Calculated properties

According to r2SCAN+D3(BJ), monoclinic ordered In0.6Ga0.4As (C2, No. 5) has a volume of 26 A^3/atom.
According to r2SCAN, cubic NiCo4Ti (F-43m, No. 216) (remark: doubtful) has a volume of 12 A^3/atom.
According to r2SCAN, orthorhombic Ir2Hf2Ca (Fmmm, No. 69) has a volume of 22 A^3/atom.
According to PBEsol, tetragonal Ir3Zr2Mg (P4/mmm, No. 123) has a volume of 17 A^3/atom.
At the EAM (force field) level, tetragonal Pt2Co (I4/mmm, No. 139) shows a volume of 14 A^3/atom.
According to SevenNet-0 (machine-learned potential), orthorhombic SnNi2Sb (Pmmn, No. 59) has a volume of 17 A^3/atom.
According to BEEF-vdW, monoclinic GaPd6Ca2 (C2/m, No. 12) has a volume of 19 A^3/atom.
Measurements on PdHfSi (Pnma) find a volume of 16.05 Å³/atom (diffraction). At the HSE06 level, orthorhombic PdHfSi (Pnma, No. 62) shows a volume of 16 A^3/atom.
At the r2SCAN level, orthorhombic Hg4PbSe5 (Imm2, No. 44) shows a volume of 31 A^3/atom.
At the MS2 level, hexagonal ordered Sn0.5Si0.5O2 (P63mc, No. 186) shows a volume of 22 A^3/atom.
At the PBEsol level, monoclinic Sn6NiCo3Y (Cm, No. 8) shows a volume of 19 A^3/atom.
According to PBEsol, orthorhombic VCsSe3 (C2221, No. 20) has a volume of 27 A^3/atom.
According to PBEsol, Ti4Fe4Co3IrIn4 (P-43m) has a volume of 14 A^3/atom.
At the HSE06 level, hexagonal Bi2HgHf6 (P-62m, No. 189) shows a volume of 23 A^3/atom.
At the r2SCAN level, cubic Rh4Fe16Mo3Cr (P-43m, No. 215) (remark: doubtful) shows a volume of 13 A^3/atom.
At the rVV10 level, monoclinic Sn2ZrS5Se (Cm, No. 8) shows a volume of 24 A^3/atom.
At the PBEsol level, BaRu2O6 (Pbam) shows a volume of 13 A^3/atom.
According to PBEsol, tetragonal Ga2AuPd2 (P4/mbm, No. 127) has a volume of 15 A^3/atom.
At the MACE-MPA-0 (machine-learned potential) level, tetragonal PdTa (P4/mmm, No. 123) shows a volume of 16 A^3/atom.
At the PBEsol level, HfZrSi4C6 (Cm) shows a volume of 12 A^3/atom.
According to MACE-MPA-0 (machine-learned potential), hexagonal Zn4Sc3Si2 (P-62m, No. 189) has a volume of 17 A^3/atom.
At the PBEsol level, tetragonal V2BiYO8 (I-4m2, No. 119) shows a volume of 14 A^3/atom.
At the r2SCAN level, monoclinic RhPdLa2 (Pm, No. 6) shows a volume of 25 A^3/atom.
According to MACE-MPA-0 (machine-learned potential), orthorhombic In2PdCa (Cmcm, No. 63) has a volume of 23 A^3/atom.